DFT results

At the DFT-r2SCAN level, cubic Mg4TeSe3 (Pm-3m) shows a computed Eg of 1.85 eV. At the DFT-r2SCAN level, rhombohedral In4BP2As3 (R3m) shows a computed Eg of 0.00 eV. At the DD-PBE0 level, RbCsO (F-43m) shows a computed Eg of 3.38 eV. According to WC, Pb5SSe3Te (I4mm) has a computed Eg of 0.27 eV. At the DFT-HSE06 level, monoclinic intermetallic Ta4ZrNb (P2/m) shows a computed Eg of 0.00 eV. According to DFT-r2SCAN, hexagonal rubidium cadmium antimonide RbCdSb (P63/mmc) has a computed Eg of 0.43 eV. At the DFT-r2SCAN level, trigonal Ga2B4As3Sb3 (P3m1) (+2% biaxial strain parallel to (0001), zero out-of-plane strain) shows a computed Eg of 0.21 eV. According to r2SCANh, rhombohedral AlTe (aluminium monotelluride) (R-3m) (biaxially strained by -0.75% in the (0001) plane) has a computed Eg of 1.72 eV. According to DFT-HSE06, trigonal barium strontium antimonide BaSr2Sb2 (P-3m1) (remark: doubtful: two programs disagree under PBEsol) has a computed Eg of 1.71 eV. According to DFT-HSE06, monoclinic zirconium titanium silicide ZrTi3Si4 (Cm) (uniaxial strain ∥ [100]: +1%) has a computed Eg of 0.00 eV. At the DFT-r2SCAN level, orthorhombic intermetallic TaPd5 (Cmmm) (+2.4% biaxial strain parallel to (010), zero out-of-plane strain) shows a computed Eg of 0.00 eV. According to WC, Ba2CaGaO (P4/mmm) has a computed Eg of 0.00 eV. According to DD-r2SCANH, monoclinic LiO (dilithium peroxide) (C2/m) has a computed Eg of 7.10 eV. Experiment gives LiO (P63/mmc) an optical gap of 3.0 eV (powder, 295 K, UV/Vis diffuse reflectance). According to HSE12s, tetragonal francium yttrium fluoride Fr3YF6 (I4/m) has a computed Eg of 7.90 eV. At the SOGGA level, rhombohedral radium palladium bromide RaPdBr6 (R-3m) shows a computed Eg of 0.00 eV. According to DFT-HSE06, rhombohedral Rh4Sb3AsSe4 (R3) has a computed Eg of 1.08 eV. According to DFT-PBEsol, Ca2PdAu (Fm-3m) (+1% biaxial strain in the (110) plane, other dimensions held) has a computed Eg of 0.00 eV. At the DFT-PBEsol level, NiAs-type SnCu (P63/mmc) (biaxially strained by +2% in the (0001) plane) shows a computed Eg of 0.00 eV. At the DFT-HSE06 level, orthorhombic Ca2MgPAs (Cmc21) (+2.4% biaxial strain parallel to (010), zero out-of-plane strain) shows a computed Eg of 2.00 eV. According to DFT-HSE06, tetragonal platinum boride Pt2B (I4/mcm) (in the Co2B lattice) has a computed Eg of 0.00 eV. According to DD-r2SCANH, Al2Se5 (C2/m) has a computed Eg of 2.27 eV. According to rev-vdW-DF2, monoclinic SeO2 (selenious anhydride) (C2/c) has a computed Eg of 2.46 eV. According to HLE17, tetragonal MgC2 (magnesium dicarbide) (P42/mnm) (biaxially strained by -0.8% in the (110) plane) has a computed Eg of 3.48 eV. At the PBEsol+DMFT level, orthorhombic intermetallic Nb2TiMo (Cmm2) (in the Nb2WMo lattice) shows a computed Eg of 0.00 eV. According to SCAN0, trigonal scandium thallium tin bromide ScTlSnBr6 (P312) (+1.5% axial strain along [1-100] at fixed cross-section) has a computed Eg of 4.52 eV. According to r2SCAN0+SOC, monoclinic Bi2Se2Te (C2/m) has a computed Eg of 0.90 eV. As measured, Bi2Se2Te (alloy, R-3m) has a band gap of 0.25 eV (ARPES at 10-80 K). According to DFT-HSE06, monoclinic InGaAl4N3P3 (Cm) (uniaxial strain ∥ [100]: -3%) has a computed Eg of 1.30 eV. According to QSGW, Zr2SiGeO8 (I-4m2) (+2% biaxial strain in the (110) plane) has a computed Eg of 7.89 eV. According to evGW0@r2SCAN, rhombohedral rubidium cadmium tin bromide Rb2CdSnBr6 (R3) has a computed Eg of 3.06 eV. At the HISS level, tetragonal strontium zinc gallium silicide SrZn2GaSi (I4mm) shows a computed Eg of 0.00 eV. According to LDA (VWN), NiAuSn (I4/mmm) (+1.5% uniaxial strain along [100]) has a computed Eg of 0.00 eV. At the DFT-HSE06 level, Sr2AlNbO6 (Fm-3m) shows a computed Eg of 4.61 eV.